Simulation summary

CH3F2NOS [P-1, #2] was studied in r2SCAN+D4, where its calculated min. direct gap equals 5.724 eV.

Within SCAN+rVV10, cubic Laves phase HoAl2 (uniaxial strain ε = +3.6% along [001]) (remark: not the ground state) is found to have a calculated band gap of 0.0 eV.

Zn4SSe2Te [I-42m, #121] was studied in DFT-PBEsol (remark: without LO-TO splitting), where its highest optical phonon frequency at Γ equals 296 cm-1.

Within MS2, Ta4V6GaSi [P-3m1, #164] is found to have a N(E) within ~0.4 eV of E_F of 1.036 states/eV per atom.

TaNbS4 [P-3m1] (+2% biaxial strain in the (0001) plane) was studied in r2SCAN+D3(BJ), where its unit-cell parameter a equals 3.392 Å, its c lattice constant equals 23.91 Å, its ρ_calc equals 5.606 g/cm³, its average nearest-neighbor distance equals 2.486 Å, its distance from tantalum to the closest atom in its first coordination shell equals 2.485 Å and its d_max from Ta to its first coordination shell equals 2.486 Å.

Within OFR2, VPdAu [Pmmm, #47] (+2% strain along [001], no Poisson relaxation) is found to have a N(E) within ~0.2 eV of E_F of 0.766 states/eV per atom.

Y2CoCuO6 [R-3] was studied in hybrid DFT (HSE06) (remark: doubtful), where its calculated band gap equals 1.9 eV.

Cu4P2BrCl [I-4, #82] was studied in DFT-PBEsol, where its E_f equals 0.0 eV/atom.

Within DFT-PBEsol, RuNiPt5Al [Pmm2, #25] is found to have an E_f of -0.2 eV/atom.

Bi2InSbTe6 [Pm, #6] was studied in TASK, where its average electron effective mass equals 0.24 m₀.

TiHgS2 [R-3m] was studied in vdW-DF-cx (remark: doubtful: it relaxed to a cell whose proportions differ from the given one's by over 8%), where its volume per atom equals 20 Å3/atom.

Measurements on ZnO2 (Pa-3) find a band gap of 4.6 eV (nanostructure, optical absorption). Within hybrid DFT (HSE06), ZnO2 [Pa-3, #205] (uniaxial strain ε = -1.5% along [111]) is found to have a calculated band gap of 4.5 eV.

Within PET-OMat-S (machine-learned potential), Au3NbS3Se [R3m] (remark: without LO-TO splitting) is found to have a highest optical phonon frequency at Γ of 366 cm-1.

Ta4ReWMnV [Pmm2, #25] was studied in DFT (r2SCAN), where its E_f equals -0.2 eV/atom.

Ta5W3 [P4/mmm, #123] (uniaxial strain ε = -1.6% along [001]) was studied in EAM (force field), where its volume per atom equals 17 Å3/atom.

Within DFT (r2SCAN), In2VAsO8 [I-4] is found to have a harmonic mean of the directional hole effective masses of 1.956 m₀ and a median optical transition energy of 7.119 eV.

Within DFT (r2SCAN), BaPb2Te2Se [Immm, #71] is found to have an incompressibility of 40 GPa.

Within DFT (r2SCAN), Ta2Nb2MoP5 [P-6m2, #187] (P-6m2 ordered phase, 0% dissimilar pairs) is found to have an E_f of -1.0 eV/atom.

Within DFT (r2SCAN), SnSi8C [R3m, #160] (uniaxial strain ε = -2.4% along [11-20]) is found to have an average lateral strain of 0.581 %.

La4GePTe2 [Imma, #74] (Imma ordered phase, 46% dissimilar pairs) was studied in DFT-PBEsol, where its E_f equals -1.5 eV/atom.

Li6TeO6 [R-3, #148] was studied in hybrid DFT (HSE06), where its E_f equals -1.9 eV/atom.

Li5HCl4 [I4/mmm] was studied in DFT (r2SCAN), where its average electron effective mass equals 0.93 m₀.

Within DFT (LDA), a sheet of GeSb2Te4 (uniaxial strain ε_xx = +2%, x ∥ shortest lattice vector) (remark: doubtful) is found to have a conduction band minimum below the vacuum level of 5.1 eV.

Zr5Se6Te4 [P-3m1, #164] (+1% biaxial (0001) strain at constant perpendicular cell length) was studied in rVV10, where its calculated band gap equals 0.0 eV.